Calculated properties

Calculations on rutile GeO2 (P42/mnm) with r2SCAN yield a calculated smallest direct gap of 2.208 eV. Experiment gives GeO2 (P42/mnm) a band gap of 4.6 eV (rutile, single crystal, spectroscopic ellipsometry).
With r2SCAN, we obtain for Sn3PbGe4Si4 (Cm) (-0.5% uniaxial strain along [010]) (remark: doubtful: the gap is so narrow that the bands may be crossed or inverted) a calculated smallest direct gap of 0.063 eV.
With PBE+rVV10L, we obtain for Mo3WO12 (Pm) a calculated smallest direct gap of 2.305 eV.
With MS2, we obtain for SnPb4Se5 (I4/mmm) (under biaxial strain of +3% in the (001) plane, other dimensions fixed) a calculated smallest direct gap of 0.199 eV.
With HSE06@PBE, we obtain for γ-Ge3N4 (Fd-3m) a calculated smallest direct gap of 3.093 eV.
Calculations on ZnMgO2 (P3m1) with PBEsol yield a calculated smallest direct gap of 1.692 eV. In experiments on ZnMgO2 (alloy, P63mc), the band gap is 4.5 eV (film).
Calculations on YAlO3 (yttrium monoaluminate) (Imma) with PBE0@PBE yield a calculated smallest direct gap of 7.029 eV.
With GW (G0W0@LDA), we obtain for tetragonal BaTiO3 (P4mm) (-2% uniaxial strain along [001]) a calculated smallest direct gap of 3.839 eV. When unstrained BaTiO3 (P4mm) is measured, the smallest direct gap is 3.05 eV (298 K, optical absorption).
Calculations on AlGaIn2O6 (P-6m2) (+3% [0001] uniaxial strain) with HSE06@PBE yield a calculated smallest direct gap of 3.363 eV.
With HSE06@PBE, we obtain for MgGe2Sn3O6 (P4mm) a calculated smallest direct gap of 2.753 eV.
With HSE06@PBE, we obtain for Ge3SnO8 (C2/m) a calculated smallest direct gap of 3.138 eV.
With HSE06@PBE, we obtain for Zn6Te5S (P31m) a calculated smallest direct gap of 1.924 eV.
With GW (G0W0@PBEsol), we obtain for ZrTiO4 (zirconium titanate) (I-4m2) a calculated smallest direct gap of 4.115 eV. Experimentally, ZrTiO4 (alloy, Pbcn) has a band gap of 3.65 eV (diffuse reflectance at room temperature).
Calculations on W3MoS8 (Imm2) (biaxially strained by +1.6% in the (001) plane) with PBE+D3(BJ) yield a calculated smallest direct gap of 1.552 eV. As measured, Mo0.25W0.75S2 (alloy, P63/mmc) has an optical gap of 1.9 eV (1 layer, reflectance contrast at room temperature).
With HSE06@PBE, we obtain for WO3 (tungstia) (P4/nmm) (+2.25% [001] uniaxial strain) a calculated smallest direct gap of 2.213 eV. In experiments on unstrained WO3 (P21/c), the smallest direct gap is 3.5 eV (direct optical gap, photoelectrochemical).
Calculations on AlGa3O6 (Cm) (biaxially strained by -0.5% in the (001) plane) with HSE06@PBE yield a calculated smallest direct gap of 4.589 eV. In the lab, Al0.5Ga1.5O3 (alloy, monoclinic beta, C2/m) shows a band gap of 5.15 eV (film, XPS energy loss onset).
Calculations on LaYO3 (lanthanum yttriate) (P3m1) with AM05 yield a calculated smallest direct gap of 4.400 eV.
With r2SCAN, we obtain for cubic perovskite CaSnO3 (Pm-3m) a calculated smallest direct gap of 3.573 eV.
Calculations on Ca2CdSnCl8 (P4mm) with optB88-vdW yield a calculated smallest direct gap of 2.268 eV.
Calculations on Li4GeSiTe6 (Cm) with PBE yield a calculated smallest direct gap of 1.035 eV.
Calculations on Ga2InYN4 (R3m) with optB88-vdW yield a calculated smallest direct gap of 1.307 eV.
With PBEsol, we obtain for a sheet of GeBi2SeTe3 a calculated smallest direct gap of 0.473 eV.
With PBE0@PBE, we obtain for SnCdTl2Te4 (I-42m) (-1.5% [110] uniaxial strain) a calculated smallest direct gap of 1.636 eV.
With vdW-DF-cx, we obtain for InSc4N5 (R-3m) (biaxially strained by +3% in the (0001) plane) a calculated smallest direct gap of 1.507 eV.
Calculations on AlGa3PAs3 (Cm) (biaxially strained by +0.8% in the (010) plane) with PBE0@PBE yield a calculated smallest direct gap of 2.297 eV.
Calculations on 4H-carborundum (initial structure: P63mc) with PBE0+D3(BJ)-ATM yield a calculated smallest direct gap of 5.131 eV. Measurements on SiC (cubic, F-43m) find a smallest direct gap of 6.0 eV (300 K).
Calculations on cotunnite (plumbous chloride) (Pnma) with GLLB-SC yield a calculated smallest direct gap of 6.362 eV. When PbCl2 (Pnma) is measured, the band gap is 4.86 eV (orthorhombic, 5 K, from n=1 and n=2 excitons, assumed hydrogenic, exciton series).
Calculations on SnSi7 (Pm) (-0.5% biaxial strain in the (001) plane) with PBE yield a calculated smallest direct gap of 0.241 eV.
With LDA, we obtain for Mg2CaSb2 (P-3m1) (under biaxial strain of +2.4% in the (10-10) plane, other dimensions fixed) a calculated smallest direct gap of 1.383 eV.
With PBE+D3(BJ), we obtain for Al6AsP2Sb3 (Cm) (+1.6% uniaxial strain along [001]) a calculated smallest direct gap of 0.311 eV.
With r2SCAN, we obtain for Ru4GeSi3 (R3) a calculated smallest direct gap of 0.373 eV.
Calculations on Lu3C2I (P-3m1) with r2SCAN yield a calculated smallest direct gap of 0.699 eV.